Calculated properties

orthorhombic Ca2Au4Ga3 [#64] | r²SCAN | volume 19.7 Å³/atom
brucite Mg(OH)2 [#164] | r2SCAN+rVV10 | volume 7.8 Å³/atom; vs experimental value: volume = 8.15 Å³/atom (diffraction)
cubic LaAu [#221] | r²SCAN | volume 26.9 Å³/atom
triclinic LaIrO5 [#2] | r²SCAN | volume 14.7 Å³/atom
NiVO4 [C2/c] | r2SCAN+U | volume 11.2 Å³/atom
orthorhombic PtSiSb [#61] | r2SCAN+rVV10 | volume 19.3 Å³/atom; vs experimental value: volume = 18.99 Å³/atom (diffraction)
monoclinic Tl2MoF5 [#15] | r2SCAN+U | volume 18.1 Å³/atom
β-VTeO4 | r2SCAN+U | volume 13.6 Å³/atom; vs experimental value: volume = 12.78 Å³/atom (diffraction)
Y3Ge7 [Cmmm] | r²SCAN | volume 20.7 Å³/atom
Na3BeH5 [I4/mcm] | r2SCAN+rVV10 | volume 10.8 Å³/atom
monoclinic In3AsTe3 [#8] | r2SCAN+rVV10 | volume 33.5 Å³/atom
CsCl-type SrO | r²SCAN | volume 14.9 Å³/atom; vs experimental value: SrO (Fm-3m): volume = 17.01 Å³/atom (diffraction)
tetragonal Sr6Cu3N5 [#105] | r²SCAN | volume 19.5 Å³/atom; vs experimental value: volume = 19.63 Å³/atom (diffraction)
rhombohedral K3Au3Bi2 [#166] | r2SCAN+rVV10 | volume 30.1 Å³/atom
Rb2Pb2S3 [I213] | r2SCAN+rVV10 | volume 35.3 Å³/atom
Sc2Os3Ir [P63/mmc] | r²SCAN | volume 16.5 Å³/atom
SrWN3 [C2/m] | r²SCAN | volume 16.2 Å³/atom
tetragonal Cu3SiO4 [#121] | r2SCAN+U | volume 11.1 Å³/atom
triclinic GaSiO3 [#1], no spin | r²SCAN | volume 14.9 Å³/atom
ScZnAl [Immm] | r²SCAN | volume 17.7 Å³/atom
tetragonal Mo2MnB2 [#127] | r²SCAN | volume 10.7 Å³/atom
cubic Ca6HfO8 [#225] | r2SCAN+rVV10 | volume 14.3 Å³/atom
dolomite-type SrMg(CO3)2 | r²SCAN | volume 11.5 Å³/atom
magnesiochromite (MgCr2O4) | HSE06 | volume 10.3 Å³/atom; vs experimental value: volume = 10.33 Å³/atom (diffraction)